First-principles data

| crystal | theory | atomic volume [Å^3/atom] | measured |
|---|---|---|---|
| half-Heusler MgAgSb | PBE | 24 | MgAgSb (I-4c2): volume = 22.27 Å³/atom (diffraction) |